CHGNet 0.3.0+D3(BJ) (machine-learned potential) run on ordered Cd₀.₄Zn₀.₆O (space group R3m, no. 160), (101̄0)-plane biaxial strain: +3% finished: mean atomic volume = 14.1 Å³/atom
SevenNet-l3i5 (machine-learned potential) run on Mn₂Fe₄HgGe (space group R3̄m, no. 166) (remark: not the ground state; doubtful: it relaxed to a cell whose proportions differ from the given one's by over 8%) finished: mean atomic volume = 13.0 Å³/atom
DFT (LDA) run on Sb (space group I41/amd) finished: mean atomic volume = 27.8 Å³/atom [expt.: Sb (R-3m): volume = 30.14 Å³/atom (diffraction)]
PET-OMat-S (machine-learned potential) run on TaVS₅ (space group Pm, no. 6), at a pressure of 10 GPa finished: mean atomic volume = 17.2 Å³/atom
DFT-PBE run on Ag₂CuSn (space group P2₁/m, no. 11) finished: mean atomic volume = 17.8 Å³/atom
GFN1-xTB (tight binding) run on ordered Sn₀.₈₇₅Si₀.₁₂₅ (space group P3m1, no. 156) finished: mean atomic volume = 32.5 Å³/atom
vdW-DF-C09 run on Cu3Se2 (space group Cmm2), -2.4% biaxial strain in the (001) plane finished: mean atomic volume = 17.1 Å³/atom [expt.: unstrained Cu3Se2 (P-421m): volume = 17.54 Å³/atom (diffraction)]
DFT-PBEsol run on LaBiAl2O6 (space group P42/mcm) finished: mean atomic volume = 10.7 Å³/atom
PET-OMat-S (machine-learned potential) run on Mg3Sb2 (space group P-3m1), +0.8% uniaxial strain along [0001] finished: mean atomic volume = 26.7 Å³/atom [expt.: unstrained Mg3Sb2 (P-3m1): volume = 26.18 Å³/atom (diffraction)]
PET-OMat-S (machine-learned potential) run on ordered Cd₀.₅Zn₀.₅Te (space group P4/mmm, no. 123) finished: mean atomic volume = 26.7 Å³/atom
MACE-MPA-0 (machine-learned potential) run on ordered Mg₀.₅Zn₀.₅GeO₂ (space group Pm, no. 6), ordered, space group Pm, 42% unlike pairs finished: mean atomic volume = 14.7 Å³/atom
MACE-MPA-0 (machine-learned potential) run on InGaNAs (space group Pm) finished: mean atomic volume = 19.5 Å³/atom
PET-OMat-S (machine-learned potential) run on PtNiTe₂ (space group P3̄m1, no. 164), uniaxially strained by -1.5% along [11̄00] finished: mean atomic volume = 20.3 Å³/atom
PBE+D3(BJ) run on MoReS₄ (space group P6̄m2, no. 187) finished: mean atomic volume = 17.0 Å³/atom
DFT-PBEsol run on W₂CuAl₅ (space group P4/mmm, no. 123), uniaxially strained by +1.6% along [100] finished: mean atomic volume = 14.6 Å³/atom
r²SCAN+D3(BJ)-ATM run on Ti₂HfTa₂Si₅ (space group R3m, no. 160) finished: mean atomic volume = 17.0 Å³/atom
MACE-MPA-0 (machine-learned potential) run on TiWO₅ (space group Amm2, no. 38), (010)-plane biaxial strain: +1.5% finished: mean atomic volume = 13.9 Å³/atom
MACE-MPA-0 (machine-learned potential) run on titanium monosilicide (space group Fm3̄m, no. 225) finished: mean atomic volume = 16.1 Å³/atom
GFN1-xTB (tight binding) run on beta-trisilicon tetranitride, at a pressure of 3 GPa finished: mean atomic volume = 11.2 Å³/atom [expt.: Si3N4 (P63/m) at ambient pressure: volume = 10.39 Å³/atom (150 K, diffraction)]
MEAM (force field) run on bcc elemental iron, (111)-plane biaxial strain: +3% finished: mean atomic volume = 12.3 Å³/atom [expt.: unstrained Fe (Im-3m): volume = 11.64 Å³/atom (10 K, diffraction)]
DFT-PBE run on zirconium monosilicide (space group Cmmm, no. 65) finished: mean atomic volume = 18.2 Å³/atom [expt.: ZrSi (Cmcm): volume = 17.49 Å³/atom (diffraction)]
DFT (LDA) run on CuSnO2 (space group P4mm) finished: mean atomic volume = 14.6 Å³/atom
DFT-PBEsol run on AlCu2InO4 (space group P-3m1), -2.4% biaxial strain in the (0001) plane finished: mean atomic volume = 11.4 Å³/atom
DFT-PBEsol run on Pt₅CoSi₂Ge (space group Pm, no. 6) finished: mean atomic volume = 14.1 Å³/atom